Q: What does PBE give for 1H-AlCaSi (+0.5% isotropic strain within the (0001) plane)?
A: The lowest optical phonon at the zone centre (negative if imaginary) is 104.3 cm⁻¹.

Q: What does PBEsol give for monoclinic ordered SrI<sub>0.25</sub>Br<sub>1.75</sub> in Cm (constrained to the Ca<sub>4</sub>IBr<sub>7</sub> lattice)?
A: The electron effective mass is 0.41 electron masses.

Q: What does optB88-vdW give for Ti2TaNbSi8 in Cm (+1% uniaxial strain along [001])?
A: The density of states within about 0.4 eV of the Fermi level is 0.401 states/eV per atom.

Q: What does PBE give for tetragonal ZrHfSr<sub>2</sub>O<sub>6</sub> in P4/mbm (+1.2% isotropic strain within the (001) plane)?
A: The electron effective mass is 0.66 electron masses.

Q: What does MACE-MPA-0 (machine-learned potential) give for Ba2PbZr3O9 in P4/mmm?
A: The formation energy is -3.10 eV per atom.

Task: estimate the MACE-MPA-0 (machine-learned potential) result for orthorhombic BAlNAs in Pmc2<sub>1</sub>.
Answer: formation energy -0.45 eV per atom

Task: estimate the PBE result for trigonal ordered Rb<sub>0.5</sub>Li<sub>0.5</sub>S in P3m1.
Answer: hole mass (harmonic mean over directions) 1.048 m_e

Q: What does MACE-MPA-0 (machine-learned potential) give for Fe3PtCo4 in P4/mmm?
A: The bulk modulus is 202 GPa.

Task: estimate the PET-MAD-S 1.6+D3(BJ) (machine-learned potential) result for half-Heusler PtHfGe in F-43m.
Answer: formation energy -1.06 eV per atom

Q: What does PBEsol give for cubic thallium(I) iodide in Pm-3m?
A: The density is 7.779 g/cm³, the mean distance to the nearest neighbour is 3.581 Å, the lattice constant a is 4.135 Å and the mean distance from the I site to its 8 nearest neighbours is 3.581 Å.
Experiment gives it a density of 7.45 g/cm³ (red cubic) and a = 4.198 Å (CsCl type).

Q: What does GFN1-xTB (tight binding) give for rhombohedral Ga<sub>5</sub>MgP<sub>4</sub> in R3m (remark: without LO-TO splitting)?
A: The highest zone-center phonon is 327 cm⁻¹.

Q: What does SevenNet-0 (machine-learned potential) give for alpha-Sn in Fd-3m (remark: without LO-TO splitting)?
A: The highest zone-center phonon is 155 cm⁻¹.
As measured, Sn (diamond cubic (alpha-Sn), Fd-3m) has a highest zone-centre phonon of 198 cm⁻¹ (film, 300 K, Raman spectroscopy).